Experimentally, GaN (P63mc) has a volume of 11.52 Å³/atom (diffraction). At the r2SCAN+rVV10 level, GaN [P63/mmc] shows a volume of 15 Å³/atom.
At the DFT-r2SCAN level, CoCu4Al7 [Cmm2] (at 4 GPa) shows a volume of 13 Å³/atom.
At the PET-OMAD-S+D3(BJ) (machine-learned potential) level, C10H10Fe [P21/c] shows a volume of 8 Å³/atom.
According to DFT-PBEsol, CaGe4O9 [C2] (-0.5% biaxial strain in the (010) plane) has a volume of 12 Å³/atom.